Calculated properties

DFT-LDA predicts that a two-dimensional (2D) nanosheet of 1T-TiSe2 (1 layer) has an energy of cleavage of 0.30 J/m^2. HSE03 predicts that Zn at the Li position (Zn(Li)) in LiAg3I4 (P-43m) (1 in 4) has a computed widest band gap in the vicinity of the Fermi level of 2.102 eV, a computed E_LUMO − E_HOMO of 0.000 eV and a largest single-site spin moment (m_max) of 0.210 Bohr magnetons. r2SCAN meta-GGA predicts that ZrReSi (P-62m) has a computed band gap E_g of 0.00 eV. RPBE predicts that SrHg (110) (Pm-3m) (5.7 Å film) has an electronic density of states near the Fermi level (within about 0.2 eV) of 0.443 states/eV per atom. DFT (PBE) gives FeNiB2 (Amm2) an a-axis length of 2.995 Å, a b-axis length of 2.914 Å, a c-axis lattice parameter of 7.348 Å, a density ρ of 7.052 g cm⁻³, a mean nearest-neighbour distance of 1.963 Å and a smallest interatomic separation of 1.819 Å. r2SCAN meta-GGA predicts that a neutral Li vacancy defect (v(Li)) in LiPd7 (Fm-3m) (32-atom cell) has a mean outward relaxation of the nearest neighbours around the defect of -0.022 Å and a maximum atomic displacement in the host lattice of 0.022 Å. HSE06 hybrid DFT gives scheelite ThGeO4 (001) (8.6 Å film) a computed band gap E_g of 5.56 eV. SevenNet-0 (machine-learned potential) predicts that FeCoNi (I4mm) (remark: doubtful: it relaxed to a cell whose proportions differ from the given one's by over 8%) has an atomic volume of 10.9 Å³/atom. DFT (PBEsol) predicts that rutile HfO2 (100) (4.9 Å film) (remark: doubtful: it includes the strain energy of another functional's geometry) has a surface energy σ of 1.31 J/m^2. GFN1-xTB (tight binding) gives a neutral Si vacancy (site 6 of 8) in GeSi2 (Pm) (24-atom cell) a computed E_LUMO − E_HOMO of 0.000 eV. DFT (PBEsol) predicts that SnSO (Pna2_1) (remark: doubtful: it includes the strain energy of another functional's geometry) has a formation energy referenced to the Pbcn phases of SnO2 and SnS2 of 212.8 meV/atom. DFT (PBE) gives Pd3Ag (100) (I4/mmm) (7.8 Å film) a work function φ of 4.83 eV. r2SCAN meta-GGA predicts that P at the C position (P(C)) in rocksalt VC (Fm-3m) (1 in 16) has an a-axis length of 4.196 Å, a mean dopant-site bond length (CN = 6) of 2.282 Å and a change in cell volume per atom of 3.482 %. PBE+D3(BJ) predicts that Al3BP4 (P-43m) has a computed band gap E_g of 1.08 eV. MS2 gives Sb at the Ir position (Sb(Ir)) in IrO2 (P4_2/mnm) (12.5% Sb) an electronic density of states near the Fermi level (within about 0.4 eV) of 0.410 states/eV per atom. DFT (PBEsol) predicts that Cr at the Fe position (Cr(Fe)) in FeNiCu (P3m1) (1 in 9) (remark: doubtful) has a substitution energy E_sub of 0.21 eV. DFT-LDA gives a neutral Mo vacancy in NbMoB4 (P6/mmm) (24-atom cell) an electronic density of states near the Fermi level (within about 0.4 eV) of 0.325 states/eV per atom. DFT (PBEsol) gives a neutral Al-on-In antisite in InAl3O6 (R3) (40-atom cell) a computed widest band gap in the vicinity of the Fermi level of 3.627 eV and a computed E_LUMO − E_HOMO of 3.627 eV. SCAN predicts that vanadium at the Ti position in cubic SrTiO3 (Pm-3m) (25% V) has a net μ_spin per cell of 1 Bohr magnetons and a largest single-site spin moment (m_max) of 0.788 Bohr magnetons. DFT (PBE) predicts that a thin film exposing the (111) face of Fe3Pt (about 9 Å thick) has an electronic density of states near the Fermi level (within about 0.2 eV) of 1.217 states/eV per atom and a largest single-site spin moment (m_max) of 2.855 Bohr magnetons. PET-OMat-S (machine-learned potential) predicts that W at the Nb position (W(Nb)) in NbMoS4 (P-6m2) (under +3% of biaxial strain in the (0001) plane, 1 in 4) (remark: doubtful: it includes the strain energy of another functional's geometry) has a substitution energy E_sub of 0.57 eV. DFT (PBEsol) gives the (10-10) surface of Pd2Si (P-62m) (11.1 Å film) a work function φ of 4.73 eV. Experiment gives Pd2Si (P-62m) a work function of 5.1 eV. PET-OMat-S (machine-learned potential) gives InGaP2 (11-20) (P3m1) (6.0 Å film) a surface energy σ of 0.57 J/m^2. PET-OMAD-S (machine-learned potential) gives MgC2 (001) (I4/mmm) (5.6 Å film) a surface energy σ of 1.06 J/m^2. SevenNet-l3i5 (machine-learned potential) gives In2ScGa2AlN6 (Cm) an atomic volume of 13.4 Å³/atom. MACE-MPA-0 (machine-learned potential) gives a neutral O vacancy defect (v(O)) (next to 6 Mg) in Mg3Zn2O5 (R-3m) (40-atom cell, from the pure elements) a formation energy of 7.14 eV. DFT (PBE) predicts that L10 NiFe (101) (P4/mmm) (6.1 Å film) (remark: doubtful: it includes the strain energy of another functional's geometry) has a surface energy σ of 2.41 J/m^2. rev-vdW-DF2 gives a sheet of HfSSe (P21/m) (3 layers) (remark: doubtful) an electron band mass of 0.41 m_e. HSE06 hybrid DFT gives a two-dimensional (2D) nanosheet of SbBr3 (C2/m) (2 layers) a computed smallest direct gap of 3.098 eV. PET-OMat-S (machine-learned potential) gives BeZnSTe (Cm) a bulk modulus K of 60 GPa. r2SCAN meta-GGA gives Mg2CdZnS2O2 (Pm) a hole effective mass m_h* harmonically averaged over directions of 0.698 m_e. DFT (PBE) predicts that Co3Sn2S2 (R-3m) has a largest single-site spin moment (m_max) of 0.332 Bohr magnetons. In experiments on it, the ordered moment is 0.269 μB (rhombohedral shandite-type kagome, for Co, 2 K, neutron powder diffraction).